Calculated properties

When Ba2SrTi3O9 (Amm2) (-1.5% (001) biaxial strain) is calculated with PBEsol, the distance from oxygen to the furthest atom in its first coordination sphere is 2.105 Å and the out-of-plane strain normal to (001) is 0.947 %.
When ZrNi3 (Pm-3m) is calculated with SevenNet-l3i5 (machine-learned potential), the lowest optical phonon frequency at Γ (imaginary shown as negative) is 139.6 cm-1.
Measurements on InP (P63mc) find an electron mass of 0.078 m_e (nanostructure, along c, magneto-photoluminescence up to 29 T). When wurtzite InP ([0001] axis strained uniaxially by +3%) is calculated with r2SCAN, the effective mass of electrons is 0.07 m0.
When α-MnTe (P63/mmc) is calculated with PBE (remark: not the ground state), the net magnetization is 2.0 Bohr magnetons per atom.
When a 2D sheet of BiSb3Se3Te3 (εyy = +3%, other strain components zero, y in-plane and ⊥ shortest lattice vector) is calculated with HSE06@PBE, the calculated E_gap is 1.0 eV.
When Li3Ag3PAs (P3m1) is calculated with PBEsol, the lattice constant a is 4.387 Å, the lattice parameter c is 7.816 Å, the mass density is 5.740 g cm⁻³ and the mean NN distance is 2.567 Å.
When Pb2ZrSnO6 (Amm2) (-3% biaxial strain in the (100) plane) is calculated with PBEsol, the E(ε) − E(0) is 24.68 meV atom⁻¹ and the mean in-plane stress σ∥ (positive = tensile) is -9.697 GPa.
We ran PBEsol on Ba3Ge2 (P43212) and found that its effective mass of electrons is 0.66 m0.
We ran PET-MAD-S 1.6 (machine-learned potential) on Al2PAs (P-4m2) ([001], [110] shear strain component = +3%) and found that its E(ε) − E(0) is 3.251 meV atom⁻¹ and its shear stress τ is 1.667 GPa.
In experiments on MgO (Fm-3m), the highest zone-centre phonon is 401 cm⁻¹ (rocksalt, powder, IR absorption). When rock-salt MgO is calculated with PBE (remark: without LO-TO splitting), the highest optical phonon frequency at Γ is 365 cm-1.
When wurtzite MnO (NSP calculation) is calculated with PBEsol, the electronic density of states near the Fermi level (within about 0.4 eV) is 0.809 states/eV per atom.
When GePN3 (Amm2) is calculated with LDA, the effective mass of electrons is 0.43 m0.
We ran PET-OMAD-S (machine-learned potential) on a 2D sheet of InSe (+1.2% in-plane uniaxial strain perpendicular to the shortest lattice vector) and found that its E(ε) − E(0) is 0.722 meV atom⁻¹ and its uniaxial stress as force per unit width (positive for tension) is 0.543 N/m.
When FeIr3 (Pm-3m) is calculated with PBE (remark: not the ground state; without LO-TO splitting), the highest optical phonon frequency at Γ is 174 cm-1.
We ran PBE on TaSi (Cmmm) and found that its volume per atom is 16 Å³ per atom.
As measured, RbZn4As3 (P4/mmm) has a band gap of 0.58 eV (polycrystal, Arrhenius fit of intrinsic resistivity above 595 K). When RbZn4As3 (P4/mmm) is calculated with HSE06, the calculated E_gap is 0.7 eV.
We ran PBE on a sheet of Zr2HfSnTe8 (-1.6% biaxial strain in its plane) (remark: doubtful) and found that its electronic density of states near the Fermi level (within about 0.2 eV) is 0.304 states/eV per atom.
When HfSiC2 (R3m) is calculated with r2SCAN (remark: doubtful), the effective mass of electrons is 0.64 m0.
In the lab, CO2 (Pa-3) shows a volume of 14.82 Å³/atom (150 K, diffraction). We ran LDA on CO2 (Fm-3m) and found that its volume per atom is 7 Å³ per atom.
When MgCoSnO4 (Pnma) is calculated with PBE+U, the formation energy per atom is -2.0 eV atom⁻¹.
When Sr2BiNbO6 (Amm2) is calculated with WC, the effective mass of electrons is 2.78 m0.
We ran PBEsol on Cs3ErBr6 (Fm-3m) and found that its formation energy per atom is -1.9 eV atom⁻¹.
When a 2D sheet of GaTe (ε_biax = +1.5% in plane) is calculated with PBE (remark: without LO-TO splitting), the highest optical phonon frequency at Γ is 271 cm-1.
We ran PET-MAD-S 1.6 (machine-learned potential) on MgBeS4 (P21/c) and found that its formation energy per atom is -0.8 eV atom⁻¹.
When GeO2 (P3221) is measured, the formation enthalpy is -551 kJ/mol (hexagonal, 298 K). We ran PBE on hexagonal GeO2 and found that its formation energy per atom is -1.6 eV atom⁻¹.
When Pd6Ge2Si (P-6) (-1.2% (0001) biaxial strain) is calculated with PET-MAD-S 1.6 (machine-learned potential), the volume per atom is 15 Å³ per atom.
We ran r2SCAN+D4 on Mg2SbTe2 (P63/mmc) (remark: doubtful) and found that its electronic density of states near the Fermi level (within about 0.2 eV) is 0.906 states/eV per atom.
We ran PBEsol on NbFeCoSi (F-43m) ([110] axis strained uniaxially by +1.5%) and found that its net magnetization is 0.5 Bohr magnetons per atom.
We ran SevenNet-l3i5 (machine-learned potential) on Ti2MoWCN (Imm2) (biaxially strained by +1.5% in the (001) plane, cell otherwise fixed) and found that its E(ε) − E(0) is 9.322 meV atom⁻¹ and its mean in-plane stress σ∥ (positive = tensile) is 7.616 GPa.
As measured, LaGaO3 (Pnma) has a volume of 11.78 Å³/atom (diffraction). When cubic LaGaO3 is calculated with SevenNet-l3i5 (machine-learned potential), the volume per atom is 12 Å³ per atom.
When Zn2PBr (R3m) is calculated with PBE+D3(BJ), the volume per atom is 23 Å³ per atom.
Experimentally, AlN (P63mc) has a volume of 10.43 Å³/atom (diffraction). We ran LDA on wurtzite AlN (P63mc) and found that its volume per atom is 10 Å³ per atom.